DFT results

Task: estimate the GGA-PBEsol result for Nb3 W2 (Fmmm) (+2% (001) biaxial strain, out-of-plane dimension fixed).
Answer: DOS near EF (about ±0.2 eV) 0.825 states/eV per atom, strain energy per atom 19.07 meV per atom and average in-plane stress (tensile positive) 9.159 GPa

Task: estimate the DFT-LDA result for B3 N2 P1 (P3m1).
Answer: DOS near EF (about ±0.2 eV) 0.055 states/eV per atom

Q: What does r²SCAN give for Ba2 Ni1 S6 W1 (Fm-3m)?
A: The DOS near EF (about ±0.2 eV) is 0.317 states/eV per atom.

Q: What does GGA-PBE give for hcp Co (P6₃/mmc)?
A: The DOS near EF (about ±0.2 eV) is 0.878 states/eV per atom, the mean Fermi velocity ⟨vF⟩ is 3.653 10⁵ m/s, the electron spin polarization in an energy window around EF is -64.88 % and the maximum local spin moment is 1.677 μB.
In the lab, Co (P63/mmc) shows an ordered moment of 1.71 μB (powder, for Co).